When O2Si (rutile (stishovite), P42/mnm) is measured, the highest zone-centre phonon is 967 cm⁻¹ (Raman scattering). DFT (PBE) gives high quartz (O$_{2}$Si) (remark: without LO-TO splitting) a highest zone-center phonon frequency of 1163 cm⁻¹.
GFN1-xTB (tight binding) predicts that Ga4Al2P3As3 in P3m1 (remark: without LO-TO splitting) has a highest zone-center phonon frequency of 407 cm⁻¹.
SevenNet-l3i5+D3(BJ) (machine-learned potential) gives Ge$_{2}$NiPtZr$_{2}$ in P$\bar{4}$m2 (remark: without LO-TO splitting) a highest zone-center phonon frequency of 237 cm⁻¹.
SevenNet-0 (machine-learned potential) gives LuO$_{6}$Sc$_{2}$Y in P$\bar{6}$m2 (remark: without LO-TO splitting) a highest zone-center phonon frequency of 699 cm⁻¹.
SevenNet-l3i5 (machine-learned potential) predicts that TlAlSSe in R3m (remark: without LO-TO splitting) has a highest zone-center phonon frequency of 321 cm⁻¹.
Experiment gives unstrained AlAs (zinc blende, F-43m) a highest zone-centre phonon of 363 cm⁻¹ (Raman). WC gives zinc-blende AlAs in F-43m (+1% biaxial strain in the (001) plane, other dimensions held) (remark: without LO-TO splitting) a highest zone-center phonon frequency of 346 cm⁻¹.
PBE+D3(BJ) gives Ga$_{3}$InS$_{3}$Se in P3m1 (-3% [0001] uniaxial strain, lateral dimensions fixed) (remark: without LO-TO splitting) a highest zone-center phonon frequency of 338 cm⁻¹.
DFT (PBE) predicts that Al$_{6}$N$_{8}$SiZn in Pm (-0.75% (010) biaxial strain) (remark: without LO-TO splitting) has a highest zone-center phonon frequency of 858 cm⁻¹.